Formula; Space group; Case; Functional; Remark; Result; measured
dicesium trisulfide (Cs₂S₃); #36; under biaxial strain of +1% in the (010) plane; DFT-PBEsol; -; "longest distance from S to its first shell of neighbours 2.090 Å; strain normal to the (010) plane -1.095 %"; -
Sn2Si3Ge5; C2; -; PET-OMat-S (machine-learned potential); -; lowest optical phonon at the zone centre (negative if imaginary) 79.59 cm⁻¹; -
ReW₂NbS₈; #25; -; rev-vdW-DF2; -; hole mass (harmonic mean over directions) 0.758 m_e; -
ZnCa₄O₅; #87; -; MACE-MPA-0 (machine-learned potential); -; volume 13.3 Å³/atom; -
Mn2SSe; P-6m2; at 5 GPa; DFT-PBEsol; -; "lattice constant a 3.337 Å; lattice constant c 5.812 Å; density 6.546 g/cm³; mean distance to the nearest neighbour 2.378 Å; shortest distance from Mn to its first shell of neighbours 2.342 Å; longest distance from Mn to its first shell of neighbours 2.663 Å"; -
Y₂GeSiO₇; #8; uniaxial strain ε = +1% along [001]; HSE06@PBE; -; theoretical band gap 6.35 eV; -
Hg₉Co₂K; #191; ε = +2% along [11̄00], all other strain components zero; DFT-PBE; -; magnetic moment 0.20 μB/atom; -
cubic perovskite PTO; -; -; DFT-PBE; -; "density 8.050 g/cm³; mean distance to the nearest neighbour 2.149 Å; lattice constant a 3.969 Å; mean distance from the Pb site to its 12 nearest neighbours 2.806 Å"; "a = 3.964 Å (cubic perovskite, cubic phase); PbTiO3 (P4mm): density 7.96 g/cm³"
WSiC₂; #156; uniaxial strain ε = -0.5% along [112̄0]; DFT (LDA); -; density of states within about 0.2 eV of the Fermi level 0.327 states/eV per atom; -
GaMg₁₄Ba; #38; under biaxial strain of +0.5% in the (010) plane; DFT (LDA); -; "density of states within about 0.4 eV of the Fermi level 0.481 states/eV per atom; energy relative to the unstrained cell 0.268 meV/atom; mean in-plane stress, positive in tension 0.266 GPa"; -
LaNiInGa; Cmmm; -; revPBE; -; density of states within about 0.2 eV of the Fermi level 0.740 states/eV per atom; -
Al₂NiCo; #4; uniaxial strain ε = -3% along [100]; AM05; -; theoretical band gap 0.00 eV; -
BaAuBi; P63/mmc; on the lattice of BaAgBi; DFT-PBEsol; -; "shear modulus (Hill average) 23.91 GPa; Young's modulus (Hill average) 60.37 GPa; elastic constant C11 98.38 GPa; elastic constant C12 46.43 GPa; elastic constant C13 20.28 GPa; elastic constant C33 47.69 GPa"; -
TiO2; P42/nmc; -; r2SCAN+rVV10; -; volume 9.7 Å³/atom; TiO2 (P42/mnm): volume 10.41 Å³/atom (diffraction)
TiMnO₂Br₂; #25; -; PBE+D2; doubtful: it includes the strain energy of another functional's geometry; formation energy -1.90 eV/atom; -
TiZrHf₂Se₈; #82; -; DFT-PBE; doubtful: the gap is so narrow that the bands may be inverted; hole mass (harmonic mean over directions) 0.320 m_e; -